Task: estimate the r2SCAN+rVV10 result for PbHg2SSe2 (P-3m1).
Answer: average DOS within approximately ±0.2 eV of the Fermi level 0.140 states/eV per atom

Q: What does MACE-MPA-0 (machine-learned potential) give for RbO4I (F-43m)?
A: The average volume per atom is 24.9 A^3/atom.
As measured, RbO4I (I41/a) has a volume of 19.04 Å³/atom (diffraction).